Computed values

compound, space group, case, functional, remark, result, experiment
Ge3SnS2Te2, P4/mmm, at 0.5 GPa, r²SCAN, -, atomic volume 24.7 Å^3/atom, -
hexagonal tungsten disulfide, -, -, r²SCAN+rVV10, -, lowest Γ-point phonon frequency excluding acoustic modes (imaginary reported as negative) 24.88 1/cm, -
Ge (germanium), P4_32_12, uniaxial strain ε = +1.2% along [110], CHGNet 0.3.0 (machine-learned potential), doubtful: it relaxed to a cell whose proportions differ from the given one's by over 8%, atomic volume 20.9 Å^3/atom, unstrained Ge (P43212): volume = 20.45 Å³/atom (diffraction)
ordered Mg0.375Zn0.625S0.875Se0.125, P3m1, -1% (11-20) biaxial strain, HSE06@PBE, -, calculated bandgap energy 2.85 eV, -
Sc2GaAlO6, P-6m2, -2.4% biaxial strain in the (0001) plane, PW91, -, electron effective mass m* 0.57 m_0, -
Cd3ZnSe4, Pm, -, Stillinger-Weber (force field), -, shear modulus (VRH average) 31.33 GPa; polycrystalline Young's modulus (Hill) 79.46 GPa; VRH Poisson's ratio 0.268; longitudinal sound speed in the polycrystalline material 4.182 km/s; transverse acoustic velocity vT in polycrystalline form 2.354 km/s; elastic-constant Debye temperature TD 261.9 K, -
ordered Ga0.5Al0.5P0.75As0.25, Pm, +3.6% (100) biaxial strain, GFN1-xTB (tight binding), -, atomic volume 23.2 Å^3/atom, -
Pb2AlNbO6, P4/mmm, +1.5% biaxial strain in the (001) plane, GGA-PBE, -, mh* (harmonic average over directions) 0.405 m_0, -